ZrMnFe (Amm2)
functional: DFT (r2SCAN)
density: 7.15 g/cm³
energy above competing phases: 43 meV/atom
cohesive energy: 4.67 eV/atom
states at Fermi level: 0.60 per eV per atom

ZrHfO (P2₁/c), (122̄)-oriented surface
functional: DFT (r2SCAN)
surface energy: 2.04 J/m2

Fe14GaGe (Cmmm)
functional: DFT (r2SCAN)
density: 8.02 g/cm³
energy above competing phases: 28 meV/atom
cohesive energy: 4.54 eV/atom
states at Fermi level: 0.53 per eV per atom

W₂InKO₈ (P3̄m1)
functional: DFT (r2SCAN)
bulk modulus: 37 GPa

DySbO₄ (P1̄)
functional: DFT (r2SCAN)
density: 7.71 g/cm³
energy above competing phases: -81 meV/atom

Cs2S (Pnma)
functional: r²SCAN+U+rVV10
volume: 39.0 Å³/atom
observed: volume = 39.93 Å³/atom (diffraction)

ScBiO₃ (C2/c)
functional: hybrid DFT (HSE06)
remark: with a line 93% as strong at 288 cm⁻¹
frequency of the strongest infrared line in HSE06: 343 cm⁻¹

Au₂Pt₃ (R3̄m)
functional: DFT (r2SCAN)
shear modulus: 43 GPa
Young's modulus: 121 GPa

SnH₆S₂Cl₆ (P321), (202̄1)-oriented surface
functional: r²SCAN+rVV10
remark: perhaps lowered by a distortion
surface energy: 0.18 J/m2

VLi₂F₄ (Imma)
functional: r²SCAN+U
shear modulus: 27 GPa
Young's modulus: 70 GPa

ZnAg₃Sc₄ (P4/mmm), gap: HSE06, wavelength: 193, period: 100, width: 30, height: 150
functional: PBEsol, with independent particles
film's refractive index n at 193 nm: 1.71
film's extinction coefficient k at 193 nm: 2.48

corundum (Al₂O₃)
functional: r²SCAN, at 300 K with vibrations
volume at 300 K with vibrations by r2SCAN: 8.60 Å³ per atom
observed: volume = 8.47 Å³/atom (diffraction)

GaFeMgO₄ (Imma)
functional: r²SCAN+U
calculated band gap: 2.13 eV

TiCaGeO₅ (C2/c)
functional: DFT (r2SCAN)
lattice thermal conductivity along a at 300 K by the Boltzmann equation in r2SCAN: 2.79 W/(m K)
lattice thermal conductivity along b at 300 K by the Boltzmann equation in r2SCAN: 2.19 W/(m K)
lattice thermal conductivity along c at 300 K by the Boltzmann equation in r2SCAN: 2.97 W/(m K)
free path beyond which half of the heat is carried at 300 K by the Boltzmann equation in r2SCAN: 2.3 nm
mean lattice thermal conductivity with one isotope of each element at 300 K by the Boltzmann equation in r2SCAN: 2.67 W/(m K)
share of the heat-carrying phonons' scattering that is by four-phonon collisions at 300 K by the Boltzmann equation in r2SCAN: 11.6 %

AlIn₃P₄ (I4̄2m)
functional: DFT (r2SCAN)
density: 4.23 g/cm³
energy above competing phases: 3 meV/atom
cohesive energy: 3.51 eV/atom

InIr₂Y₂ (P4/mbm)
functional: DFT (r2SCAN)
root-mean-square Fermi velocity: 4.47 10⁵ m/s
plasma frequency along a: 3.05 eV
plasma frequency along b: 3.05 eV
plasma frequency along c: 4.39 eV

kyawthuite (BiSbO₄)
functional: DFT (r2SCAN)
density: 8.31 g/cm³
energy above competing phases: -73 meV/atom
cohesive energy: 4.21 eV/atom

InHo₂Te (Cmcm)
functional: hybrid DFT (HSE06)
remark: 4f levels left out
calculated band gap: 0.00 eV

Zn3Mn9O16 (P-4m2)
functional: DFT (r2SCAN)
shear modulus: 58 GPa
Young's modulus: 154 GPa

half-Heusler PtYSb, temperature: 300
functional: Boltzmann equation in the hybrid HSE06
mean lattice thermal conductivity at 300 K by the Boltzmann equation in HSE06: 5.11 W/(m K)
lattice thermal conductivity in its worst direction at 300 K by the Boltzmann equation in HSE06: 5.11 W/(m K)
ratio of the best direction's lattice thermal conductivity to the worst's at 300 K by the Boltzmann equation in HSE06: 1.00
mean width of the phonons, as a share of their frequency, at 300 K by the Boltzmann equation in HSE06: 0.97 %
share of the lattice thermal conductivity that is tunnelling between modes at 300 K by the Boltzmann equation in HSE06: 0.90 %

HfZr5Zn4 (P4/mmm)
functional: a learned potential, harmonic, on a structure that the potential relaxed and DFT didn't
lowest optical phonon at Γ (negative if imaginary) by a learned potential: 56 cm⁻¹
highest phonon at Γ without the LO shift by a learned potential: 193 cm⁻¹
lowest phonon among the waves that double the cell (negative if imaginary) by a learned potential: 29 cm⁻¹
most imaginary phonon (negative, or 0 if there is none) by a learned potential: 0 cm⁻¹
top of the phonon spectrum by a learned potential: 252 cm⁻¹
mean phonon frequency by a learned potential: 144 cm⁻¹

Lu₄Ba₃O₉ (R3)
functional: hybrid DFT (HSE06)
calculated least direct gap: 5.03 eV
observed: band gap = 5.64 eV (powder, diffuse reflectance)

AlNb₅ (Cmmm)
functional: DFT (r2SCAN)
shear modulus: 51 GPa
Young's modulus: 139 GPa

Dy₃TlTe₂ (Immm), temperature: 300, mass of: Te, mass: 32.0
functional: Boltzmann equation in r²SCAN, with Te's mass set to 32
remark: without scattering by electrons; metallic, and in good metals electrons carry most of the heat; the lattice part leaves out scattering by electrons, so may be too high
mean lattice thermal conductivity at 300 K by the Boltzmann equation in r2SCAN, with one element's mass changed: 11.85 W/(m K)
lattice thermal conductivity in its best direction at 300 K by the Boltzmann equation in r2SCAN, with one element's mass changed: 20.89 W/(m K)
lattice thermal conductivity in its worst direction at 300 K by the Boltzmann equation in r2SCAN, with one element's mass changed: 6.56 W/(m K)
ratio of the best direction's lattice thermal conductivity to the worst's at 300 K by the Boltzmann equation in r2SCAN, with one element's mass changed: 3.18
mean lattice thermal conductivity with one isotope of each element at 300 K by the Boltzmann equation in r2SCAN, with one element's mass changed: 12.17 W/(m K)
lattice thermal conductivity along a at 300 K by the Boltzmann equation in r2SCAN, with one element's mass changed: 8.11 W/(m K)